In2AlAs2Sb in I-4m2, at 3 GPa by DFT-PBEsol -> volume per atom 26.9 Å3/atom
YIr2Zn in R3m by DFT (r2SCAN) -> volume per atom 19.1 Å3/atom
Co2HfSi2 in I4/mmm by vdW-DF3-opt2 -> volume per atom 13.1 Å3/atom
Pt2Se4Te2Ti in P-3m1, under uniaxial strain of +1% in the [11-20] direction by rVV10 -> volume per atom 24.0 Å3/atom
barium monotelluride in Pm-3m by WC -> volume per atom 36.4 Å3/atom [measured: BaTe (Fm-3m): volume 42.62 Å³/atom (diffraction)]
Ni2Pd7 in Fmmm by MACE-MPA-0 (machine-learned potential) -> volume per atom 14.5 Å3/atom
MgSe3Si in R-3 by DFT (r2SCAN) -> volume per atom 21.3 Å3/atom
Ti2TaMo3 in Cmm2 by DFT-PBEsol -> volume per atom 15.8 Å3/atom
B2C2La in I4/mcm by hybrid DFT (HSE06) -> volume per atom 11.5 Å3/atom [measured: B2C2La (P4/mbm): volume 11.55 Å³/atom (diffraction)]
GeW in P213 by HSE12 -> volume per atom 15.2 Å3/atom
Ni4Sn5Ge3 in P-43m, +2.4% uniaxial strain along [001] by DFT (LDA) -> volume per atom 17.8 Å3/atom
YMn2Hg in R3m by DFT-PBEsol (remark: doubtful) -> volume per atom 19.1 Å3/atom